DFT results

Crystal & Space group & System & Functional & Result & measured \\
\hline
SbNO & I2$_1$2$_1$2$_1$ & - & MGGAC & calculated smallest valence-to-conduction band gap at the same k-point 2.244 eV & - \\
Si2N2O & Cmc21 & +0.8% biaxial strain in the (100) plane & WC & calculated smallest valence-to-conduction band gap at the same k-point 5.106 eV & - \\
CdHfO$_3$ & R$\bar{3}$ & +1.6% (10$\bar{1}$0) biaxial strain & DFT (PBEsol) & calculated smallest valence-to-conduction band gap at the same k-point 2.960 eV & - \\
AgAlSe2 & P42/m & - & evGW0@PBEsol & calculated smallest valence-to-conduction band gap at the same k-point 4.349 eV & AgAlSe2 (I-42d): band gap = 2.7 eV (powder, diffuse reflectance) \\
NaKPdC2 & P3m1 & - & hybrid DFT (HSE06) & calculated smallest valence-to-conduction band gap at the same k-point 2.016 eV & - \\
Ge$_5$Si$_3$ & R3m & [11$\bar{2}$0] axis strained uniaxially by +2.4% & HSEsol & calculated smallest valence-to-conduction band gap at the same k-point 1.050 eV; strain energy 5.845 meV per atom; uniaxial stress σ (positive in tension) 3.614 GPa & - \\
Na$_2$TiTeO$_6$ & R3 & -0.8% (0001) biaxial strain & GLLB-SC & calculated smallest valence-to-conduction band gap at the same k-point 5.282 eV & - \\
GeO$_2$ & C222$_1$ & - & N12-SX & calculated smallest valence-to-conduction band gap at the same k-point 5.617 eV & GeO2 (rutile, P42/mnm): band gap = 4.6 eV \\
MgHg$_2$Zn$_2$Te$_5$ & I$\bar{4}$m2 & - & DFT (PBEsol) & calculated smallest valence-to-conduction band gap at the same k-point 0.337 eV & - \\
Ga$_3$AlAs$_2$P$_2$ & Cmm2 & - & HISS & calculated smallest valence-to-conduction band gap at the same k-point 2.180 eV & - \\
cubic AlP & - & -1.6% (111) biaxial strain & MGGAC & calculated smallest valence-to-conduction band gap at the same k-point 4.353 eV & unstrained AlP (zincblende, F-43m): smallest direct gap = 3.62 eV (300 K, excitonic gap, photoluminescence) \\
Ba6GeO8 & Fm-3m & - & DD-r²SCANH & calculated smallest valence-to-conduction band gap at the same k-point 2.871 eV & - \\
HfSi$_3$C$_4$ & P$\bar{4}$m2 & same cell size and shape as TiSi$_3$C$_4$ & DD-RSH-CAM & calculated smallest valence-to-conduction band gap at the same k-point 1.772 eV & - \\
CsZnI$_3$ & Cmc2$_1$ & - & revM06 & calculated smallest valence-to-conduction band gap at the same k-point 5.698 eV & - \\
Th$_2$N$_2$Se & P$\bar{3}$m1 & [1$\bar{1}$00] axis strained uniaxially by +1% & DFT (PBEsol) & calculated smallest valence-to-conduction band gap at the same k-point 1.484 eV & - \\
Ca2Zn3O5 & R-3m & - & DFT (r2SCAN) & calculated smallest valence-to-conduction band gap at the same k-point 2.787 eV & - \\
Sr$_2$AsI & R$\bar{3}$m & [1$\bar{1}$00] axis strained uniaxially by -1.5% & hybrid DFT (HSE06) & calculated smallest valence-to-conduction band gap at the same k-point 2.300 eV; strain energy 1.263 meV per atom; uniaxial stress σ (positive in tension) -0.738 GPa & - \\
LiZrRuP & F$\bar{4}$3m & - & rSCAN & calculated smallest valence-to-conduction band gap at the same k-point 2.148 eV & - \\
NaNCO & Cmcm & - & PBEsol+SOC & calculated smallest valence-to-conduction band gap at the same k-point 4.750 eV & - \\
ScAgO2 & P63/mmc & at 16 GPa & evGW0@r²SCAN & calculated smallest valence-to-conduction band gap at the same k-point 4.121 eV & - \\
Cs$_2$SnHgCl$_6$ & R$\bar{3}$ & - & HSEsol & calculated smallest valence-to-conduction band gap at the same k-point 2.196 eV; m$_h$* (harmonic average over directions) 0.447 m_0 & - \\
MgCdS$_2$ & P3m1 & - & hybrid DFT (HSE06) & calculated smallest valence-to-conduction band gap at the same k-point 2.866 eV & - \\
In$_3$Ga$_5$P$_2$As$_6$ & R3m & - & DFT (r2SCAN) & calculated smallest valence-to-conduction band gap at the same k-point 0.299 eV & - \\
AgGaTe$_2$ & I$\bar{4}$2d & - & GW (G0W0 from HSE06) & calculated smallest valence-to-conduction band gap at the same k-point 1.422 eV & band gap = 1.36 eV \\